Calculated properties

zinc-blende GaAs
functional: DFT-PBEsol
total (electronic + ionic) dielectric constant: 16.2
measured: static permittivity = 12.9 (4 K, infrared optical data)

demicheleite-(Br) (BiSBr) (Pnma, No. 62)
functional: r2SCAN0
theoretical band gap E_g: 3.71 eV
measured: band gap = 1.88 eV (SbSI type)

orthorhombic SnSe (Pnma, No. 62)
functional: PET-OMat (a learned potential that was trained on PBE), at its own relaxed structure and not DFT's
volume: 28.3 Å3/atom
measured: SnSe (Fm-3m): volume = 27.27 Å³/atom (diffraction)

8H hexagonal perovskite LiBa4Ta3O12
functional: RPBE
volume: 14.7 Å3/atom
measured: volume = 13.91 Å³/atom (diffraction)

cubic La2O3 (Ia-3, No. 206)
functional: rVV10
volume: 18.8 Å3/atom
measured: volume = 18.62 Å³/atom (diffraction)

monoclinic Ag2In2GeSe6 (Cc, No. 9)
functional: rVV10
volume: 27.5 Å3/atom
measured: volume = 25.76 Å³/atom (diffraction)

orthorhombic CdSb (cadmium antimonide) (Pbca, No. 61)
functional: rVV10
theoretical band gap E_g: 0.00 eV
measured: band gap = 0.45 eV (298 K)

DyNiSb (F-43m)
functional: BLYP
volume: 22.6 Å3/atom
measured: volume = 20.92 Å³/atom (diffraction)

orthoferrite TmFeO3
functional: DFT-r2SCAN
remark: 4f levels left out
theoretical band gap E_g: 1.64 eV

cubic La-V-Al compound LaV2Al20 (Fd-3m, No. 227)
functional: revPBE
enthalpy of formation: -0.21 eV/atom

hydrophilite (CaCl2)
functional: BLYP
volume: 30.2 Å3/atom
measured: volume = 28.09 Å³/atom (diffraction)

RbSb (P212121), on the r2SCAN+rVV10 structure
functional: r2SCANh
theoretical band gap E_g: 1.27 eV
measured: band gap = 0.88 eV

NaCl-type YbSe
functional: HSEsol
volume: 25.4 Å3/atom
measured: volume = 22.67 Å³/atom (diffraction)

helvine (Be3Mn4Si3O12S)
functional: PBE0
a-axis lattice constant: 8.281 Å
measured: a = 8.29 Å (helvite)

berthierite (FeSb2S4)
functional: DFT-r2SCAN
theoretical band gap E_g: 0.63 eV

2H-WSe2
functional: r2SCAN+D3
theoretical E_g (direct): 1.61 eV
measured: smallest direct gap = 1.69 eV (0 K, reflectance of the A exciton)

szomolnokite (FeSO4·H2O)
functional: revPBE
volume: 11.2 Å3/atom
measured: volume = 10.10 Å³/atom (113 K, diffraction)

danburite (CaSi2B2O8)
functional: BLYP
remark: of the electrons alone, at long wavelengths
refractive index (RI): 1.66
double refraction: 0.00566
measured: refractive index = 1.633 (danburite, at 589 nm), size of the birefringence = 0.006 (danburite, single crystal, at 589 nm, approximate, yellow natural gem)

monoclinic Ni-Sn compound Ni3Sn4 (C2/m, No. 12)
functional: r2SCANh
volume: 17.5 Å3/atom
measured: volume = 17.86 Å³/atom (diffraction)

cubic Bi12SiO20 (I23, No. 197), on the r2SCAN structure
functional: HISS
theoretical E_g (direct): 4.47 eV

orthorhombic Ba3P3O10Cl (Pca21, No. 29)
functional: DFT-PBEsol
a-axis lattice constant: 14.191 Å
b-axis lattice constant: 5.551 Å
lattice parameter c: 14.162 Å
measured: a = 14.277, b = 5.597, c = 14.159 Å (293 K, diffraction, on the paper's own axes)

orthorhombic I (Cmce), on the r2SCAN+rVV10 structure
functional: G₀W₀@r2SCAN, plus r2SCAN's shift by spin-orbit coupling
theoretical band gap E_g: 1.76 eV
measured: band gap = 1.3 eV

tetragonal NaAlGe (sodium aluminum germanide) (P4/nmm, No. 129)
functional: DFT (LDA)
volume: 20.2 Å3/atom
measured: volume = 21.46 Å³/atom (diffraction)

zircon ErVO4
functional: revTPSS
single-crystal elastic constant C33: 318 GPa
single-crystal elastic constant C44: 47.2 GPa
single-crystal elastic constant C66: 18.5 GPa
measured: C33 = 313 GPa (Brillouin scattering), C44 = 50.1 GPa (Brillouin scattering), C66 = 17.7 GPa (Brillouin scattering)

D03 Mn3Si
functional: SCAN
Mn spin magnetic moment m_s: 2.97 μ_B
measured: ordered moment = 0.2 μB (Heusler type, for Mn, Mn II site, approximate)

monoclinic K3GdF6 (potassium gadolinium fluoride) (P21/c, No. 14)
functional: r2SCAN+rVV10
enthalpy of formation: -3.55 eV/atom

marcasite-type RuSb2 (Pnnm, No. 58)
functional: DFT-r2SCAN
enthalpy of formation: -0.28 eV/atom
measured: formation enthalpy = -50.4 kJ/mol, or -0.174 eV per atom (give or take 0.016, by direct synthesis calorimetry)

cubic MgCr2O4 (magnesium chromium oxide) (Fd-3m, No. 227)
functional: r2SCAN+rVV10
remark: in its own antiferromagnetic order
net magnetization: 0.00 μB/atom

wurtzite CdSe (P63mc, No. 186), on the r2SCAN+rVV10 structure
functional: an optimally tuned hybrid with spin-orbit coupling
theoretical E_g (direct): 1.92 eV
measured: band gap = 1.7 eV (hexagonal)

orthorhombic Ga2Sn2S5 (gallium tin sulfide) (Pna21, No. 33)
functional: vdW-DF-cx
enthalpy of formation: -0.63 eV/atom

L12 Fe3Pt (Pm-3m)
functional: vdW-DF-cx
volume: 12.6 Å3/atom
measured: volume = 12.97 Å³/atom (diffraction)

NdScO3 (Pnma), on the r2SCAN structure
functional: PBE0
remark: 4f levels left out
theoretical E_g (direct): 6.91 eV
measured: NdScO3 (Pnma): optical gap = 5.52 eV (extrapolated as a direct edge, at an unstated temperature, by spectroscopic ellipsometry, on a film)